First-principles data

crystal; space group; case; functional; remark; result; measured
wolframite InTaO4; P2/c; +0.5% uniaxial strain along [010]; DFT (LDA); -; theoretical Eg 3.55 eV; -
Mg2TaN3; C2/c; -; DFT-PBEsol; without LO-TO splitting; ω_max(Γ) 796 cm-1; -
pseudobrookite-type aluminium titanate; -; -0.75% equibiaxial strain in (100); DD-r2SCANH; -; theoretical Eg 5.90 eV; -
lead zinc selenide PbZn3Se4; No. 215; -; DFT-PBEsol; -; incompressibility 53 GPa; -
TaRuCu2; I4/mmm; -; DFT (r2SCAN); -; "lattice constant a 3.636 Å; c-axis length 8.183 Å; crystallographic density Dx 12.56 g/cc; average nearest-neighbor distance 2.571 Å"; -
In3Al3Sb2As4; No. 156; -3% (11-20) biaxial strain, out-of-plane dimension fixed; DFT (r2SCAN); -; frequency of the lowest Γ-point optical mode (negative values denote imaginary frequencies) 28.74 cm-1; -
CdZn4S3Te2; No. 160; -; DFT (r2SCAN); without LO-TO splitting; ω_max(Γ) 331 cm-1; -
BaHgO2; P63/mmc; -; PET-OMAD-S (machine-learned potential); -; V/N 23.5 A^3/atom; BaHgO2 (P6322): volume = 20.59 Å³/atom (diffraction)
Mg2Sc2Si2O; I4/mmm; -; DFT-PBEsol; -; V/N 17.7 A^3/atom; -
cesium silver tin chloride CsAgSnCl6; No. 149; -; DFT (LDA); -; theoretical Eg 1.41 eV; -
TiRuO3; R-3; -; DFT (r2SCAN); -; frequency of the lowest Γ-point optical mode (negative values denote imaginary frequencies) 173.4 cm-1; -
ordered Sn0.5Ge0.5S2; No. 82; -; DFT (LDA); doubtful: it relaxed to a cell whose proportions differ from the given one's by over 8%; incompressibility 25 GPa; -